tetragonal Sn₂AlNi₃ (space group P4/mmm) (pressurized to 2.5 GPa) was studied in DFT (LDA), where its electronic DOS in a window of about ±0.2 eV centered on the Fermi energy equals 0.346 states/eV per atom.

monoclinic In₈Ge₃ (space group C2/m) was studied in PET-OMAD-S (machine-learned potential) (remark: doubtful: it relaxed to a cell whose proportions differ from the given one's by over 8%), where its formation energy per atom equals 0.1 eV/atom.

monoclinic FeMn₅ (space group Cm) (+1.6% (100) biaxial strain) was studied in PET-OMat-S (machine-learned potential), where its strain-induced change in total energy equals 5.451 meV atom⁻¹ and its mean in-plane stress (negative in compression) equals 4.855 GPa.

Within rSCAN, hexagonal AlPdLa (space group P6̄m2) is found to have an electronic DOS in a window of about ±0.2 eV centered on the Fermi energy of 0.766 states/eV per atom and an average vF of 4.608 10⁵ m/s.

rock-salt ScSb was studied in DFT (LDA), where its calculated energy gap equals 0.0 eV.

monoclinic C₁₀H₄Cl₂N₄Se₄ (space group P2₁/c) (in the unit cell of C₁₀H₄Cl₂N₄S₄) was studied in HSE06+D3, where its calculated minimum direct energy gap equals 2.158 eV and its orientationally averaged effective hole mass (harmonic average) equals 1.855 m0.

Within DFT-r2SCAN, YAlGaN3 (space group Imm2) is found to have an average electron effective mass of 0.22 m0.

tetragonal InAgSe₂ (space group P4₂/m) (ε_[100] = +1%, uniaxial) was studied in DFT-PBEsol, where its atomic volume equals 32 A^3/atom. Measurements on unstrained InAgSe2 (I-42d) find a volume of 27.00 Å³/atom (diffraction).

Within DFT-PBEsol, monoclinic PbGe₃Si₁₄C₂ (space group Pm) (-2% (100) biaxial strain) is found to have a calculated energy gap of 0.0 eV.

Within evGW0@r²SCAN, monoclinic Ga₂PAs (space group Cm) (+3% (010) biaxial strain) is found to have a calculated energy gap of 1.6 eV. When unstrained Ga2PAs (alloy, F-43m) is measured, the band gap is 2.0 eV (300 K).

Within GLLB-SC, monoclinic Ti₃SrO₇ (space group P2₁/m) (ε_[100] = -1%, uniaxial) is found to have a calculated minimum direct energy gap of 4.622 eV.

tetragonal PbGa₄Zn₃Sr₂ (space group P4̄m2) (ε_[110] = +1.6%, uniaxial) was studied in DFT-r2SCAN, where its atomic volume equals 22 A^3/atom.

Within AM05, chalcopyrite AlCuSe₂ is found to have a bulk modulus of 73 GPa. Experimentally, it has a bulk modulus of 84 GPa (chalcopyrite).

Within DFT-PBEsol, trigonal Al₃PAs₂ (space group P3̄m1) is found to have a stiffness matrix element C33 of 131.0 GPa, a stiffness matrix element C44 of 50.03 GPa, a Poisson's ratio (Voigt–Reuss–Hill average) of 0.320, a polycrystalline longitudinal sound velocity of 5.948 km s⁻¹, a speed of sound (shear waves, polycrystal) of 3.063 km s⁻¹ and a θD^el of 394.3 K.

trigonal MoCs₂I₃Br₃ (space group P3̄m1) (-2% (0001) biaxial strain) was studied in DFT-r2SCAN, where its atomic volume equals 38 A^3/atom.

rhombohedral MoHf₃N₃ (space group R3m) (pressurized to 6 GPa) was studied in DFT-PBEsol, where its calculated energy gap equals 0.0 eV.

Within DFT-r2SCAN, tetragonal Ga₃ZnCa (space group I4̄m2) is found to have a stiffness matrix element C33 of 152.8 GPa, a stiffness matrix element C44 of 45.14 GPa, a Poisson's ratio (Voigt–Reuss–Hill average) of 0.238, a polycrystalline longitudinal sound velocity of 4.672 km s⁻¹, a speed of sound (shear waves, polycrystal) of 2.738 km s⁻¹ and a θD^el of 338.3 K.

Within RPA@r²SCAN, orthorhombic SbAs (space group Pmma) (Pmma configuration, 67% heteroatomic pairs) is found to have a ΔE relative to the Imm2 configuration of 39.06 meV atom⁻¹.

triclinic C₂H₇N₃S₂ (space group P1̄) was studied in HSE06+D3(BJ) (remark: doubtful), where its orientationally averaged effective hole mass (harmonic average) equals 4.112 m0.

triclinic C₉H₄Cl₃IO (space group P1̄) was studied in optB86b-vdW, where its calculated energy gap equals 3.3 eV.

orthorhombic Ni₃Mn₃Y₅Mg (space group Imm2) (in the unit cell of MgSc₅Mn₃Ni₃) was studied in HISS, where its electronic DOS in a window of about ±0.4 eV centered on the Fermi energy equals 0.284 states/eV per atom, its spin polarisation near the Fermi level equals 42.94 % and its highest spin moment of any atom equals 4.125 Bohr magnetons.

Within PET-OMat-S+D3(BJ) (machine-learned potential), monoclinic C₈H₂₄Ga₂N₂ (space group P2₁/c) is found to have an atomic volume of 9 A^3/atom.

trigonal VCrRbCl₆ (space group P3̄1c) was studied in WC, where its magnetic moment per atom equals 0.7 μB/atom.

triclinic C₁₆H₃₀Si₂ (space group P1̄) (pressurized to 1 GPa) was studied in rVV10, where its softest optical mode frequency at q = 0 (negative if unstable) equals 59.55 cm⁻¹.